First-principles data

| crystal | symmetry | case | theory | remark | result | measured |
|---|---|---|---|---|---|---|
| CuFeS2 | I-42d | - | HSE06+D3 | D3 may have made this false | highest zone-center phonon frequency with LO-TO splitting 415 cm-1 | - |
| BaGd2ZnO5 | Pnma | - | r²SCAN+D3 | in its own antiferromagnetic order | magnetic moment 0.0 μB/atom | - |
| Tl4PbTe3 | I4/mcm | using the r2SCAN-rVV10 relaxed structure | DD-RSH-CAM | without spin–orbit coupling, which may invert its bands | computed E_gap 0.2 eV | band gap = 0.19 eV (tetragonal, single crystal, ellipsometry / UV-vis diffuse reflectance) |
| orthorhombic lead chloride | - | - | LDA | - | computed E_gap 3.6 eV | band gap = 4.86 eV (probably a direct gap, at an unstated temperature, from optical spectra, on microcrystals embedded in NaCl) |
| Heusler Pd2ZrIn | - | - | PET-OMat (a learned potential that was trained on PBE), at its own relaxed structure and not DFT's | - | E_form -0.7 eV atom⁻¹ | - |
| pyrite-type platinum diantimonide | - | - | vdW-DF-cx | - | incompressibility 117 GPa | - |
| cadmium telluromolybdate | P-421m | - | revTPSS | - | E_form -1.5 eV atom⁻¹ | - |
| MnV2O4 | Fd-3m | - | optB88-vdW | - | mean atomic volume 11 Å^3/atom | volume = 11.04 Å³/atom (diffraction) |
| orthorhombic zinc monoantimonide | - | - | revPBE | - | longitudinal velocity of sound 3.62 km s⁻¹; transverse sound velocity 2.11 km s⁻¹; Debye temp. 235 K | longitudinal speed of sound = 3.91 km/s (at room temperature, from ultrasonic elastic constants), transverse speed of sound = 2.206 km/s (polycrystal, 295 K, ultrasonic pulse-echo), Debye temperature = 248 K (orthorhombic ZnSb, single crystal, calorimetric, heat capacity) |
| CoGa2O4 | Imma | - | r²SCAN0 | - | computed lowest direct bandgap 3.98 eV | - |
| Tl2TeI6 | P21/c | - | PBEsol | - | mean atomic volume 39 Å^3/atom | volume = 40.12 Å³/atom (diffraction) |
| tetragonal barium carbide | - | - | PET-MAD (a learned potential that was trained on r²SCAN), at its own relaxed structure and not DFT's | - | E_form -0.1 eV atom⁻¹ | formation enthalpy = -18 kcal/mol, or -0.26 eV/atom (298 K) |
| monoclinic lithium metaborate | - | - | r²SCANh | - | a-axis lattice constant 5.800 Å; lattice parameter b 4.344 Å; c-axis lattice parameter 6.407 Å; angle β between lattice vectors a and c 114.77 ° | a = 5.853, b = 4.346 Å (monoclinic, infinite BO2 chains, single crystal, P2_1/c setting, single-crystal XRD, on the paper's own axes) |
| rubidium cobalt fluoride | Pm-3m | - | r²SCAN+U | - | a-axis lattice constant 4.123 Å | a = 4.13 Å |
| Cs2W3O9(TeO3) | P63 | - | B3LYP | - | incompressibility 47 GPa | - |
| chalcocyanite (copper sulfate) | - | - | PBE0 | of the electrons alone, at long wavelengths | refr. index 1.71; double refraction 0.0225 | refractive index = 1.733 (at 589 nm, 298 K) |